Computed values

Q: What does PBEsol on HSE06 bands + SOC give for MgScIrGe (space group F-43m)?
A: The isotropically averaged electron mobility μ_e at 300 K is 326.9 cm²/Vs and the 300 K hole mobility μ_p, avg. over crystal directions is 92.09 cm²/Vs.

Task: estimate the PBEsol on HSE06 bands + SOC result for Al3As2Sb (space group I-4m2) (ε_biax = -3% in the (001) plane).
Answer: isotropically averaged electron mobility μ_e at 300 K 531.0 cm²/Vs, mean μ_e in the strained plane at 300 K 458.4 cm²/Vs, electron drift mobility at 300 K, perpendicular to the strain plane 676.2 cm²/Vs, 300 K hole mobility μ_p, avg. over crystal directions 801.6 cm²/Vs, in-plane averaged hole mobility μ_h (strained plane, T = 300 K) 967.3 cm²/Vs and mobility of holes along the normal to the strained plane at T = 300 K 470.2 cm²/Vs

Q: What does PBEsol on HSE06 bands + SOC give for Ga2BP3 (space group P3m1) (uniaxial [0001] strain of -2.4%)?
A: The isotropically averaged electron mobility μ_e at 300 K is 211.7 cm²/Vs, the longitudinal electron mobility (parallel to stress, 300 K) is 14.81 cm²/Vs, the electron mobility μ_e at 300 K averaged over directions normal to the stress axis is 310.1 cm²/Vs, the 300 K hole mobility μ_p, avg. over crystal directions is 476.9 cm²/Vs, the hole mobility along the stress direction at 300 K is 232.7 cm²/Vs and the mean hole mobility transverse to the applied stress at 300 K is 598.9 cm²/Vs.

Q: What does PBEsol on HSE06 bands + SOC give for ordered Ga0.25Al0.75N (space group P-4m2)?
A: The isotropically averaged electron mobility μ_e at 300 K is 577.7 cm²/Vs, the electron mobility in the ab plane at 300 K is 523.3 cm²/Vs, the electron mobility along the c axis at 300 K is 686.6 cm²/Vs, the mean μ_e in the strained plane at 300 K is 523.3 cm²/Vs, the electron drift mobility at 300 K, perpendicular to the strain plane is 686.6 cm²/Vs and the 300 K hole mobility μ_p, avg. over crystal directions is 34.04 cm²/Vs.
Experiment gives Ga0.25Al0.75N (alloy, P63mc) an electron mobility of 24 cm²/(V s) (film, 7.3e+18 carriers per cm³, n-type, Si-doped) and an electron mobility of 23.3 cm²/(V s) (film, 8.1e+18 carriers per cm³, n-type, Si-doped).

Task: estimate the PBEsol on HSE06 bands + SOC result for delafossite AgAlO2 (space group R-3m).
Answer: isotropically averaged electron mobility μ_e at 300 K 103.0 cm²/Vs, electron mobility in the ab plane at 300 K 61.62 cm²/Vs, electron mobility along the c axis at 300 K 185.8 cm²/Vs, mean μ_e in the strained plane at 300 K 61.62 cm²/Vs and electron drift mobility at 300 K, perpendicular to the strain plane 185.8 cm²/Vs

Task: estimate the PBEsol on HSE06 bands + SOC result for wurtzite AlN (space group P63mc) (+0.75% shear strain between [0001] and [1-100]).
Answer: isotropically averaged electron mobility μ_e at 300 K 837.1 cm²/Vs and 300 K hole mobility μ_p, avg. over crystal directions 72.56 cm²/Vs
In the lab, unstrained AlN (P63mc) shows an electron mobility of 425 cm²/(V s). In the lab, unstrained AlN (wurtzite, P63mc) shows a hole mobility of 14 cm²/(V s) (highest value).

Q: What does PBEsol on HSE06 bands + SOC give for LiTiRuBi (space group F-43m)?
A: The isotropically averaged electron mobility μ_e at 300 K is 111.2 cm²/Vs and the 300 K hole mobility μ_p, avg. over crystal directions is 78.17 cm²/Vs.

Q: What does PBEsol on HSE06 bands + SOC give for Ba2PdSe (space group R-3m)?
A: The isotropically averaged electron mobility μ_e at 300 K is 100.3 cm²/Vs, the electron mobility in the ab plane at 300 K is 105.8 cm²/Vs and the electron mobility along the c axis at 300 K is 89.37 cm²/Vs.

Task: estimate the PBEsol on HSE06 bands + SOC result for RbBiSe2 (space group R-3m).
Answer: isotropically averaged electron mobility μ_e at 300 K 98.21 cm²/Vs, electron mobility in the ab plane at 300 K 131.1 cm²/Vs and electron mobility along the c axis at 300 K 32.40 cm²/Vs

Task: estimate the PBEsol on HSE06 bands + SOC result for ZrS3 (space group P21/m) (ε_biax = -3.6% in the (001) plane).
Answer: isotropically averaged electron mobility μ_e at 300 K 98.18 cm²/Vs, mean μ_e in the strained plane at 300 K 120.5 cm²/Vs, electron drift mobility at 300 K, perpendicular to the strain plane 53.53 cm²/Vs, 300 K hole mobility μ_p, avg. over crystal directions 57.94 cm²/Vs, in-plane averaged hole mobility μ_h (strained plane, T = 300 K) 79.76 cm²/Vs and mobility of holes along the normal to the strained plane at T = 300 K 14.30 cm²/Vs
As measured, ZrS3 (P21/m) has an electron mobility of 10.3 cm²/(V s) (2.3e+16 carriers per cm³, 289 K, Hall mobility, Hall effect).

Q: What does PBEsol on HSE06 bands + SOC give for HfZrN2O (space group I4mm)?
A: The isotropically averaged electron mobility μ_e at 300 K is 183.1 cm²/Vs, the electron mobility in the ab plane at 300 K is 273.5 cm²/Vs, the electron mobility along the c axis at 300 K is 2.124 cm²/Vs, the 300 K hole mobility μ_p, avg. over crystal directions is 73.24 cm²/Vs, the hole mobility perpendicular to the c axis at 300 K is 109.6 cm²/Vs and the μ_h (∥ c, 300 K) is 0.532 cm²/Vs.

Task: estimate the PBEsol on HSE06 bands + SOC result for CuPt-ordered In0.5Ga0.5P (ε_biax = +2% in the (10-10) plane).
Answer: isotropically averaged electron mobility μ_e at 300 K 2533 cm²/Vs, mean μ_e in the strained plane at 300 K 2450 cm²/Vs, electron drift mobility at 300 K, perpendicular to the strain plane 2699 cm²/Vs, 300 K hole mobility μ_p, avg. over crystal directions 271.9 cm²/Vs, in-plane averaged hole mobility μ_h (strained plane, T = 300 K) 123.6 cm²/Vs and mobility of holes along the normal to the strained plane at T = 300 K 568.7 cm²/Vs
Measurements on In0.5Ga0.5P (alloy, F-43m) find an electron mobility of 3000 cm²/(V s) (2e+15 carriers per cm³, 300 K, n-type, undoped) and a hole mobility of 40 cm²/(V s) (1e+18 carriers per cm³, 300 K, p-type, Zn-doped).

Q: What does PBEsol on HSE06 bands + SOC give for AlBN2 (space group P-4m2) (uniaxial [100] strain of -1.5%)?
A: The isotropically averaged electron mobility μ_e at 300 K is 456.0 cm²/Vs, the longitudinal electron mobility (parallel to stress, 300 K) is 443.9 cm²/Vs, the electron mobility μ_e at 300 K averaged over directions normal to the stress axis is 462.1 cm²/Vs, the 300 K hole mobility μ_p, avg. over crystal directions is 41.11 cm²/Vs, the hole mobility along the stress direction at 300 K is 99.36 cm²/Vs and the mean hole mobility transverse to the applied stress at 300 K is 11.98 cm²/Vs.

Q: What does PBEsol on HSE06 bands + SOC give for ordered Mg0.75Zn0.25O (space group Pmmm) (uniaxial [010] strain of -3%)?
A: The isotropically averaged electron mobility μ_e at 300 K is 208.9 cm²/Vs, the longitudinal electron mobility (parallel to stress, 300 K) is 216.2 cm²/Vs and the electron mobility μ_e at 300 K averaged over directions normal to the stress axis is 205.2 cm²/Vs.

Task: estimate the PBEsol on HSE06 bands + SOC result for YRhTe (space group F-43m) (ε_biax = -2.4% in the (111) plane).
Answer: isotropically averaged electron mobility μ_e at 300 K 354.2 cm²/Vs, mean μ_e in the strained plane at 300 K 142.7 cm²/Vs, electron drift mobility at 300 K, perpendicular to the strain plane 777.4 cm²/Vs, 300 K hole mobility μ_p, avg. over crystal directions 1130 cm²/Vs, in-plane averaged hole mobility μ_h (strained plane, T = 300 K) 1362 cm²/Vs and mobility of holes along the normal to the strained plane at T = 300 K 666.5 cm²/Vs

Q: What does PBEsol on HSE06 bands + SOC give for zinc blende GaN (space group F-43m) ([110]–[001] shear strain: +2.4%)?
A: The isotropically averaged electron mobility μ_e at 300 K is 2070 cm²/Vs and the 300 K hole mobility μ_p, avg. over crystal directions is 149.1 cm²/Vs.
Experiment gives unstrained GaN (zincblende, F-43m) a hole mobility of 350 cm²/(V s). Experiment gives unstrained GaN (β, F-43m) an electron mobility of 760 cm²/(V s) (300 K, Hall mobility, relatively pure samples).

Task: estimate the PBEsol on HSE06 bands + SOC result for TaS2H (space group R3m).
Answer: isotropically averaged electron mobility μ_e at 300 K 249.2 cm²/Vs, electron mobility in the ab plane at 300 K 243.3 cm²/Vs, electron mobility along the c axis at 300 K 260.9 cm²/Vs, 300 K hole mobility μ_p, avg. over crystal directions 104.0 cm²/Vs, hole mobility perpendicular to the c axis at 300 K 128.2 cm²/Vs and μ_h (∥ c, 300 K) 55.66 cm²/Vs

Task: estimate the PBEsol on HSE06 bands + SOC result for NaIrTe2 (space group R3m).
Answer: isotropically averaged electron mobility μ_e at 300 K 375.0 cm²/Vs, electron mobility in the ab plane at 300 K 425.1 cm²/Vs and electron mobility along the c axis at 300 K 274.8 cm²/Vs

Task: estimate the PBEsol on HSE06 bands + SOC result for ordered Mg0.5Zn0.5O (space group Cmmm) (ε_biax = +1% in the (001) plane).
Answer: isotropically averaged electron mobility μ_e at 300 K 273.2 cm²/Vs, mean μ_e in the strained plane at 300 K 265.9 cm²/Vs and electron drift mobility at 300 K, perpendicular to the strain plane 287.8 cm²/Vs

Task: estimate the PBEsol on HSE06 bands + SOC result for TiSiC2 (space group P63mc) (remark: doubtful).
Answer: isotropically averaged electron mobility μ_e at 300 K 346.0 cm²/Vs, electron mobility in the ab plane at 300 K 517.7 cm²/Vs, electron mobility along the c axis at 300 K 2.646 cm²/Vs, mean μ_e in the strained plane at 300 K 260.2 cm²/Vs and electron drift mobility at 300 K, perpendicular to the strain plane 517.7 cm²/Vs

Task: estimate the PBEsol on HSE06 bands + SOC result for ordered Sc0.75Al0.25N (space group Pm-3m) (under 15 GPa).
Answer: isotropically averaged electron mobility μ_e at 300 K 325.9 cm²/Vs and 300 K hole mobility μ_p, avg. over crystal directions 214.3 cm²/Vs